First-principles data

orthorhombic CrB, +0.8% biaxial strain parallel to (001) by SevenNet-l3i5 (machine-learned potential) => volume 8 Å³/atom [observed: unstrained CrB (Cmcm): volume 8.55 Å³/atom (diffraction)]
rock-salt TiN (Fm-3m, #225), pressure: 6 GPa by DFT (PBE) => volume 9 Å³/atom [observed: TiN (Fm-3m) at ambient pressure: volume 9.51 Å³/atom (diffraction)]
Ru4PdNi3Si4 (Pm, #6), +1% uniaxial deformation along [010] by DFT (PBEsol) => volume 12 Å³/atom
SnGeSi2S8 (Pmmm, #47) by PBE+D3 => volume 20 Å³/atom
Co2NiSi6 (I4/mmm, #139), +1.6% biaxial strain parallel to (110) by PET-OMAD-S (machine-learned potential) => volume 13 Å³/atom
rock-salt LiF by DFT (PBEsol) => volume 8 Å³/atom [observed: volume 8.17 Å³/atom (diffraction)]
AuCrS2 (P-3m1, #164) by MACE-MPA-0 (machine-learned potential) => volume 17 Å³/atom [observed: AuCrS2 (R3m): volume 18.78 Å³/atom (diffraction)]
Mg2GaAl3O8 (Cm, #8), -2.4% uniaxial deformation along [010] by MACE-MPA-0+D3(BJ) (machine-learned potential) => volume 10 Å³/atom
B20 NiSi (P2_13, #198), +1.2% biaxial strain parallel to (001) by CHGNet 0.3.0 (machine-learned potential) => volume 12 Å³/atom [observed: unstrained NiSi (Pnma): volume 12.09 Å³/atom (diffraction)]
TiBiAl2O6 (P4/mmm) by DFT (LDA) => volume 10 Å³/atom
SnGeSeTe (Amm2) by DFT (PBE) => volume 29 Å³/atom
K3NaCu4Mo4N8 (I-4m2, #119), pressure: 1.5 GPa by PET-OMAD-S (machine-learned potential) => volume 15 Å³/atom
Zr2CN (R-3m, #166), +0.5% biaxial strain parallel to (0001) by SevenNet-0 (machine-learned potential) => volume 13 Å³/atom
Cd5S2SeTe2 (I-4m2, #119), +1.2% uniaxial deformation along [001] by AM05 => volume 30 Å³/atom
hexagonal La2O3, pressure: 9 GPa by PET-OMAD-S (machine-learned potential) (remark: doubtful: it relaxed to a cell whose proportions differ from the given one's by over 8%) => volume 15 Å³/atom [observed: La2O3 (Ia-3) at ambient pressure: volume 18.62 Å³/atom (diffraction)]
zinc-blende CdS (F-43m) by DFT (PBE) => volume 26 Å³/atom [observed: volume 24.81 Å³/atom (diffraction)]